Q: What does PW91 give for β-chromium heminitride (biaxially strained by +0.75% in the (0001) plane)?
A: The calculated electronic band gap is 0.00 eV.
Experimentally, unstrained Cr2N (P-31m) has a band gap of 0 eV (metallic, no gap).

Task: estimate the HSE06 result for trigonal HfAsI (P3m1, trigonal) (biaxially strained by -1% in the (0001) plane).
Answer: calculated electronic band gap 1.89 eV

Task: estimate the PBE result for cubic rubidium triiodoplumbate (RbPbI₃) (Pm3̄m, cubic) (P = 2 GPa).
Answer: calculated electronic band gap 0.69 eV

Q: What does PBEsol+D3(BJ) give for SnSi3CGe3 (Pmm2) (-3.6% biaxial strain in the (001) plane, other dimensions held)?
A: The calculated electronic band gap is 0.00 eV.

Task: estimate the PBE result for cubic Cd₃ZnTe₄ (P4̄3m, cubic).
Answer: calculated electronic band gap 0.65 eV

Task: estimate the PBE result for cubic calcium titanium trioxide (CaTiO₃) (Pm3̄m, cubic) (constrained to the CaZrO₃ lattice).
Answer: calculated electronic band gap 1.54 eV
Measurements on unstrained CaTiO3 (orthorhombic perovskite, Pnma) find a band gap of 3.5 eV.

Q: What does RPBE give for Ga3AlN4 (Cm)?
A: The calculated electronic band gap is 2.74 eV.
As measured, Al0.25Ga0.75N (alloy) has an optical gap of 4.2 eV (film, nanostructure, 10 K, approximate absorption edge, waveguide layer in GaN quantum dot heterostructure, photoluminescence excitation).

Q: What does PBE0 give for LiBr (P63/mmc) (-2% biaxial strain in the (10-10) plane)?
A: The calculated electronic band gap is 6.85 eV.
Measurements on unstrained LiBr (NaCl structure, Fm-3m) find a band gap of 7.6 eV.